Computed values

Crystal, Space group, Theory, Remark, Result, experiment
AlCuTeS, I2_12_12_1, DFT-r2SCAN, -, density ρ 4.60 g/cm³; signed distance to the hull of all other phases (positive above) 71 meV/atom; energy of cohesion 3.80 eV atom⁻¹, -
LiRuO2, C2/m, DFT-r2SCAN, -, maximum on-site magnetic moment 0.64 μB; saturation magnetization 0.00 T; energy of the lowest non-ferromagnetic order relative to the ferromagnetic state -1 meV per magnetic atom, -
stannite HgCu2SiTe4, -, DFT-r2SCAN, -, shear elastic modulus 24 GPa; modulus of elasticity in tension 63 GPa, -
Rh4Sc3Li (11-23) surface, R-3m, DFT-r2SCAN, -, surface energy 1.89 J/m², -
Fe8Ba8O21, P1, r2SCAN+U, -, cell volume per atom 14.4 Å³ per atom, -
La2ZnO4, Cmce, r2SCAN+rVV10, -, density ρ 6.96 g/cm³; signed distance to the hull of all other phases (positive above) 43 meV/atom; energy of cohesion 6.18 eV atom⁻¹, -
CuLaSrS3, Pnma, DFT-HSE06, -, calculated minimum vertical gap between the valence and conduction bands 2.03 eV; density ρ 4.77 g/cm³; signed distance to the hull of all other phases (positive above) -19 meV/atom, "CuLaSrS3 (alloy, Pnma): band gap 1.86 eV (diffuse reflectance)"
SnAg2Ba2, Immm, DFT-r2SCAN, -, shear elastic modulus 17 GPa; modulus of elasticity in tension 45 GPa, -
Mg3ZnTe4, P-43m, DFT-HSE06, -, frequency of the most intense Raman mode above 50 cm⁻¹ calculated with HSE06 58 cm-1; Raman scattering efficiency of the strongest peak above 50 cm⁻¹ (HSE06) 43.2 10⁻⁹ per cm and steradian; sum of HSE06 scattering efficiencies of all Raman peaks above 50 cm⁻¹ excluding longitudinal optical phonons 82.6 10⁻⁹ per cm and steradian; strongest-peak-to-total Raman area ratio A_peak/A_total (HSE06) 52 %; ω_max(Γ) in HSE06 without LO-TO splitting 275 cm-1, -
Ga3Pd5La2, P-4m2, DFT-r2SCAN, -, mean interband contribution to Im ε between 800 and 2500 nm 46.5; average 700–1350 nm optical absorption per particle volume for a small spherical nanoparticle in water 5.3 μm² per μm³; average 400–700 nm optical absorption per particle volume for a small spherical nanoparticle in water 21.6 μm² per μm³, -
SnBeAsP, Cc, HISS, -, "HISS-predicted energy gap 1.66 eV; calculated smallest vertical gap relative to the band gap Eg, both from HISS 0.14 eV", -
InGeTe3, R-3, DFT-PBEsol, -, density ρ 6.13 g/cm³; signed distance to the hull of all other phases (positive above) 10 meV/atom, -
LiNbF6, R-3, DFT-r2SCAN, -, magnetic moment per atom 0.00 μB/atom, -
MnTi3Se6, R-3, DFT-r2SCAN, without scattering by electrons or spins, "κ_lat along the a axis at 300 K from the phonon Boltzmann equation in r2SCAN 3.12 W/(m·K); κL along b at 300 K (r2SCAN, phonon BTE) 3.12 W/(m·K); lattice thermal conductivity along [001] at 300 K obtained by solving the BTE with r2SCAN force constants 1.53 W/(m·K); lattice contribution to the thermal conductivity at 300 K (directional average, single isotope per element, r2SCAN + BTE) 2.61 W/(m·K); maximum directional lattice thermal conductivity at 300 K from the Boltzmann transport equation with r2SCAN 3.12 W/(m·K)", -
As3Se2 (10-17) surface, R-3m, r2SCAN+rVV10, perhaps lowered by a distortion, surface energy 0.26 J/m², -
K2SbAs, P21/c, r2SCAN+rVV10, -, magnetic moment per atom 0.00 μB/atom, -